First-principles data

tetragonal tin zirconium oxide (SnZrO3) (P4mm) by PBEsol → volume 14 Å³/atom
CuPt-ordered AlGaAs2, uniaxially strained by +0.75% along [0001] by r²SCAN → volume 23 Å³/atom
anatase TiO2 (I41/amd) by GFN1-xTB (tight binding) → volume 10 Å³/atom; vs experimental value: volume 11.37 Å³/atom (298 K, diffraction)
CoPtCuNi (P4mm) by EAM (force field) → volume 12 Å³/atom
orthorhombic tantalum niobium phosphide (TaNb5P6) (Imm2), -2.4% biaxial strain parallel to (010) by PBE → volume 16 Å³/atom
trigonal BiAsPI (P3m1), at 2 gigapascals by PBE+D3 → volume 26 Å³/atom
Ba2BiTaO6 (Pmm2), +4.5% biaxial strain in the (100) plane by vdW-DF2 → volume 20 Å³/atom
tetragonal PbYPS (P4/mmm), -3% biaxial strain parallel to (001) by PBE → volume 23 Å³/atom
orthorhombic zirconium titanium nitride (ZrTi3N4) (Cmmm), uniaxially strained by +2% along [100] by CHGNet 0.3.0 (machine-learned potential) → volume 10 Å³/atom
hexagonal Zn2Ag3In3 intermetallic (P-6m2) by PBE → volume 20 Å³/atom
rhombohedral tantalum vanadium sulfide (TaVS2) (R-3m) by SevenNet-l3i5 (machine-learned potential) (remark: doubtful: it relaxed to a cell whose proportions differ from the given one's by over 8%) → volume 15 Å³/atom
monoclinic tantalum vanadium oxide (Ta3VO10) (Pm) by SevenNet-0 (machine-learned potential) → volume 14 Å³/atom
SrMnCoAs2 (I-4m2), -0.8% biaxial strain in the (001) plane by PBEsol (remark: doubtful) → volume 18 Å³/atom
triclinic nickel zinc oxide (NiZnO2) (P1) by rigid-ion Morse (force field) (remark: doubtful: it relaxed to a cell whose proportions differ from the given one's by over 8%) → volume 11 Å³/atom
ThCu2Sn2 (P4/nmm), +1% biaxial strain in the (001) plane by PET-OMat-S (machine-learned potential) → volume 21 Å³/atom
orthorhombic SnIn intermetallic (Imma) by MACE-MPA-0 (machine-learned potential) → volume 27 Å³/atom